titanium(II) chloride (P3̄m1, no. 164), external pressure of 1.5 GPa by optB88-vdW -> density of states within about 0.2 eV of the Fermi level 0.669 states/eV per atom
CuC5N3H4S (P21) by PBE+D3(BJ) -> volume 11 Å³ per atom; vs measured: volume = 12.08 Å³/atom (293 K, diffraction)